Computed values

crystal & space group & measured & functional & speed of sound for longitudinal waves [km/s] & v$_{T}$ [km/s] & Debye temperature [K] \\
\hline
AlGeNd & I4$_{1}$md, tetragonal & - & PBEsol & 5.10 & 3.06 & 360 \\
AlCTi$_{2}$ MAX phase & P6$_{3}$/mmc, hexagonal & longitudinal speed of sound = 8500 m/s (211 MAX phase), transverse speed of sound = 5.423 km/s (polycrystal, resonant ultrasound spectroscopy), Debye temperature = 746 K (211 MAX phase, calorimetric) & BEEF-vdW & 8.55 & 5.36 & 730 \\
L10 FePt & - & FePt (L1_0, P4/mmm): Debye temperature = 340 K (correlated Debye model) & r²SCAN & 4.71 & 2.41 & 331 \\
BCMo$_{2}$ & Cmcm, orthorhombic & Debye temperature = 529 K (orthorhombic, calorimetric, counted per Mo atom only) & r2SCAN+rVV10 & 8.35 & 4.79 & 727 \\
Ni$_{5}$Pr & P6/mmm, hexagonal & Debye temperature = 230 K (hexagonal) & vdW-DF2 & 4.76 & 2.45 & 326 \\
La$_{2}$O$_{6}$S & C2/c, monoclinic & Debye temperature = 360 K (powder, calorimetric, common value for Y, La and Eu compounds, +/-50 K, heat-pulse calorimetry) & PBEsol & 5.47 & 2.72 & 380 \\
chalcopyrite CuGaSe$_{2}$ & I$\bar{4}$2d, tetragonal & Debye temperature = 275 K (chalcopyrite) & r2SCAN+D4 & 4.54 & 2.40 & 284 \\
Al$_{20}$LaTi$_{2}$ & Fd$\bar{3}$m, cubic & - & optB88-vdW & 7.02 & 4.26 & 539 \\
LuNiC2 & Amm2 & LuNiC2 (monoclinic CDW superstructure, Cm): Debye temperature = 500 K (single crystal, calorimetric, low temperature specific heat) & r2SCAN+D3 & 5.94 & 3.46 & 505 \\
EuOs$_{4}$Sb$_{12}$ & Im$\bar{3}$, cubic & Debye temperature = 304 K (filled skutterudite, single crystal, calorimetric, fitted together with an Einstein mode) & RPBE & 4.05 & 2.22 & 249 \\
marcasite-type RuSb2 & Pnnm & Debye temperature = 359 K (single crystal, calorimetric, specific heat) & PBE+D3 & 5.15 & 3.04 & 358 \\
InPd & Pm$\bar{3}$m, cubic & - & LDA & 4.25 & 1.80 & 231 \\